* LiBa(CO$_3$)F in P$\bar{6}$: DFT-r2SCAN volume 13.0 Å³/atom
* LiPt2Cu in P-3m1: DFT-r2SCAN volume 13.7 Å³/atom
* NdTbO$_3$ in P3m1: DFT-r2SCAN volume 14.6 Å³/atom
* Zr$_3$Pb in I4/mmm: DFT-r2SCAN volume 23.1 Å³/atom
* CdZnCl$_4$ in I$\bar{4}$: r2SCAN+D4 volume 26.9 Å³/atom
* PrOF in R$\bar{3}$m: r2SCAN+rVV10 volume 15.2 Å³/atom
* K$_2$Si$_4$O$_9$ in P6$_3$/m: DFT-r2SCAN volume 12.0 Å³/atom; vs experiment: volume 12.00 Å³/atom (diffraction)
* Th$_3$Al$_3$Si in Imm2: DFT-r2SCAN volume 24.8 Å³/atom
* HfTiMoB$_2$ in Amm2: DFT-r2SCAN volume 12.4 Å³/atom
* CaAuSn in F$\bar{4}$3m: DFT-r2SCAN volume 26.0 Å³/atom; vs experiment: CaAuSn (Pnma): volume 23.54 Å³/atom (diffraction)
* ScHf$_2$Se$_6$ in P$\bar{3}$1m: r2SCAN+rVV10 volume 24.8 Å³/atom
* YPtZn in Pnma: r2SCAN+rVV10 volume 19.1 Å³/atom
* CsRbAu$_2$Cd in Imm2: DFT-PBE volume 34.0 Å³/atom
* CoBeSi in P4/nmm: DFT-r2SCAN volume 11.0 Å³/atom
* Hf2GeP in P63/mmc: DFT-r2SCAN volume 19.1 Å³/atom
* CaRu$_2$Si$_2$ in I4/mmm: r2SCAN+rVV10 volume 16.7 Å³/atom